DFT results

Within LDA (VWN), orthorhombic RuNbO₄ in Cmmm is found to have a DOS near EF (about ±0.2 eV) of 0.664 states/eV per atom, a spin polarization near EF of -36.22 % and a largest local spin magnetic moment μ_spin of 0.526 Bohr magnetons.

Within DFT-PBE, rhombohedral Zn₃InGaO₆ in R3m (under uniaxial strain of +3% in the [0001] direction) is found to have an effective mass of electrons of 0.16 mₑ. Measurements on unstrained Zn3InGaO6 (R-3m) find an electron mass of 0.2 m_e (Seebeck coefficient against carrier density).

trigonal Cu₂GaAl₂ in P3m1 (at a pressure of 4 GPa) was studied in LDA (VWN), where its DOS near EF (about ±0.2 eV) equals 0.292 states/eV per atom.

monoclinic Ta₂Nb₂TiC₅ in Cm was studied in DFT-PBE, where its DOS near EF (about ±0.2 eV) equals 0.310 states/eV per atom.

Within DFT-PBEsol, Hg2Zn4Se3Te3 in P3m1 (+4.5% shear strain between [11-20] and [0001]) is found to have a strain energy of 2.872 meV atom⁻¹ and a shear stress of 0.755 GPa.

hexagonal TaVN₂ in P6̄m2 (at a pressure of 3 GPa) was studied in DFT-r2SCAN, where its lattice parameter a equals 2.849 Å, its c-axis length equals 5.511 Å, its density ρ equals 11.14 g/cm^3, its nearest-neighbor distance averaged over all atoms equals 2.121 Å, its smallest first-neighbour distance of nitrogen equals 2.096 Å and its longest N–neighbour distance in the first coordination sphere equals 2.196 Å.

monoclinic In₇N₂P₃As₂ in Cm ((010) biaxial strain, ε = -1.5%) was studied in DFT-PBEsol, where its lattice parameter a equals 13.07 Å, its cell parameter along the b axis equals 4.065 Å, its c-axis length equals 11.76 Å, its density ρ equals 5.732 g/cm^3, its nearest-neighbor distance averaged over all atoms equals 2.371 Å and its smallest first-neighbour distance of arsenic equals 2.571 Å.

Within HSEsol, hexagonal Ti₃Si₃N₈ in P6̄ is found to have a calculated lowest direct band-gap energy E_dir of 3.275 eV.

Within SevenNet-l3i5 (machine-learned potential), rhombohedral SbFeO₃ in R3m is found to have a V/N of 13.6 Å^3/atom.

trigonal Ga₂AlN₃ in P3m1 (P3m1-ordered, unlike-pair fraction 17%) was studied in PBE+D3, where its calculated VBM–CBM gap equals 2.42 eV. Experiment gives Ga2AlN3 (alloy, P63mc) a band gap of 4.09 eV (film, photoluminescence peak).

cubic K₂AgRuF₆ in Fm3̄m was studied in DFT (LDA) (remark: doubtful: it includes the strain energy of another functional's geometry), where its formation energy equals -2.29 eV/atom.

rhombohedral Sr₅Al₉ in R3̄m was studied in r2SCAN+rVV10, where its calculated VBM–CBM gap equals 0.00 eV.

cubic Au₃Cd in Fm3̄m was studied in DFT (LDA) (remark: doubtful), where its average Fermi velocity equals 13.87 10⁵ m/s.

tetragonal Fe₂OSe in P4/mmm was studied in DFT (LDA) (remark: not the ground state), where its magnetic moment per atom equals 1.38 μB per atom.

Within DFT-PBE, orthorhombic AgPt₂YO₄ in Immm (cell parameters taken from AgPt₂BiO₄) is found to have a DOS near EF (about ±0.2 eV) of 0.881 states/eV per atom.

Within PBEsol+D3(BJ), In2GaAlO6 in P-6m2 is found to have a calculated VBM–CBM gap of 1.79 eV.

orthorhombic GeSiO₄ in Cmmm was studied in rigid-ion Morse (force field), where its lowest zone-center optical phonon frequency (negative if imaginary) equals 189.2 cm-1.

Within DFT-PBEsol, SiGe in I-4m2 (-0.8% biaxial strain in the (001) plane) is found to have a lowest zone-center optical phonon frequency (negative if imaginary) of 81.38 cm-1.

Within DFT-r2SCAN, rhombohedral TaMoSi₂ in R3̄m is found to have a DOS near EF (about ±0.2 eV) of 0.817 states/eV per atom and an average Fermi velocity of 3.974 10⁵ m/s.

In2GaAl3N6 in Cm (-3.6% biaxial strain in the (001) plane, other dimensions held) was studied in MACE-MPA-0 (machine-learned potential), where its strain energy equals 40.72 meV atom⁻¹ and its average in-plane stress (tensile positive) equals -15.69 GPa.

Sr2TiSnO6 in I4/m (+2% uniaxial strain along [001]) was studied in DFT-PBE (remark: doubtful), where its hole eff. mass (directional harmonic avg.) equals 1.899 mₑ.

rhombohedral KLiBi₂O₆ in R32 (at a pressure of 9 GPa) was studied in DFT-PBEsol, where its calculated VBM–CBM gap equals 0.41 eV.

Ti2Mo2CN in Imm2 (+0.8% biaxial strain in the (100) plane) was studied in PET-OMat-S (machine-learned potential), where its V/N equals 12.8 Å^3/atom.

Within DFT-r2SCAN, Ti4FeS8 in C2/m (at 2.5 GPa) is found to have a V/N of 16.5 Å^3/atom. Experimentally, Ti4FeS8 (C2/m) at ambient pressure has a volume of 17.82 Å³/atom (diffraction).

Within PBE0@PBE, monoclinic Al₂TaNbO₈ in P2 is found to have a calculated VBM–CBM gap of 6.00 eV.

Within DFT-PBE, trigonal Cd₄SSe₂Te in P3m1 ((0001) biaxial strain, ε = +0.75%) is found to have a V/N of 30.4 Å^3/atom.

Pb2SnTiO6 in Pmm2 was studied in HSEsol, where its calculated VBM–CBM gap equals 3.01 eV.

Within revPBE+D3(BJ), trigonal In₃GaSe₃S in P3m1 is found to have a calculated VBM–CBM gap of 0.54 eV.

Within r2SCAN+rVV10, rhombohedral Y₂Pt₂AsSb in R3m is found to have a V/N of 22.6 Å^3/atom.

orthorhombic Pt₂AgCu₅ in Cmmm was studied in DFT-PBEsol, where its formation energy equals -0.08 eV/atom.

cubic perovskite PbSnO3 in Pm-3m was studied in GW (G0W0 from PBE), where its calculated lowest direct band-gap energy E_dir equals 3.773 eV. Experiment gives PbSnO3 (Fd-3m) a band gap of 2.8 eV (powder, UV-vis diffuse reflectance).

Within PET-OMat-S (machine-learned potential), monoclinic CaMnO₂ in C2/m (biaxially strained by -2.4% in the (001) plane, cell otherwise fixed) is found to have a strain energy of 14.10 meV atom⁻¹ and an average in-plane stress (tensile positive) of -7.756 GPa.